First-principles data

Task: estimate the DFT-r2SCAN result for In2AlAs3 (I-4m2, No. 119) (remark: without LO-TO splitting).
Answer: top optical phonon 350 cm-1

Task: estimate the DFT-PBE result for Li2ZnCdP2 (P-4m2) (+2% uniaxial strain along [100], other dimensions held) (remark: without LO-TO splitting).
Answer: top optical phonon 359 cm-1

Task: estimate the DFT (LDA) result for diamond cubic tin ((001) plane strained biaxially by -1.5%) (remark: without LO-TO splitting).
Answer: top optical phonon 198 cm-1
Experiment gives Sn (diamond cubic (alpha-Sn), Fd-3m) a highest zone-centre phonon of 198 cm⁻¹ (film, 300 K, Raman spectroscopy).

Q: What does DFT-PBE give for Ruddlesden–Popper Li2SrTa2O7 (I4/mmm, No. 139) (+2.4% biaxial (001) strain at constant perpendicular cell length) (remark: without LO-TO splitting)?
A: The top optical phonon is 755 cm-1.

Task: estimate the PBE+D3(BJ) result for InGa3Te4 (P3m1, No. 156) (remark: without LO-TO splitting).
Answer: top optical phonon 277 cm-1

Q: What does MACE-MPA-0 (machine-learned potential) give for a sheet of NbCoTe2 (-2% biaxial strain in its plane) (remark: without LO-TO splitting)?
A: The top optical phonon is 255 cm-1.

Q: What does rigid-ion Morse (force field) give for GeO2 (germanium dioxide) (P6_422, No. 181) (keeping the TiO2 lattice) (remark: without LO-TO splitting)?
A: The top optical phonon is 878 cm-1.
Experimentally, unstrained GeO2 (rutile-type, P42/mnm) has a highest zone-centre phonon of 873 cm⁻¹ (300 K, micro-Raman spectroscopy).

Q: What does SevenNet-0 (machine-learned potential) give for In2Ga3AlSb6 (P3m1, No. 156) (remark: without LO-TO splitting)?
A: The top optical phonon is 277 cm-1.

Q: What does PET-MAD-S 1.6 (machine-learned potential) give for magnesite (magnesium carbonate) (+3% biaxial (0001) strain at constant perpendicular cell length) (remark: without LO-TO splitting)?
A: The top optical phonon is 1407 cm-1.
In experiments on unstrained MgCO3 (R-3c), the highest zone-centre phonon is 1446 cm⁻¹ (single crystal, Raman).

Q: What does PET-OMAD-S (machine-learned potential) give for ZnGeN2 (R-3m) (+1.5% biaxial strain in the (10-10) plane) (remark: without LO-TO splitting)?
A: The top optical phonon is 602 cm-1.
Experiment gives unstrained ZnGeN2 (Pna21) a highest zone-centre phonon of 785.9 cm⁻¹ (single crystal, polarized micro-Raman).

Q: What does DFT-PBE give for GaAlPSb (R3m, No. 160) ((0001) plane strained biaxially by -1%) (remark: without LO-TO splitting)?
A: The top optical phonon is 374 cm-1.

Task: estimate the DFT-PBE result for zinc-blende FeN (F-43m) (+2.4% biaxial strain in the (001) plane, other dimensions held) (remark: without LO-TO splitting).
Answer: top optical phonon 579 cm-1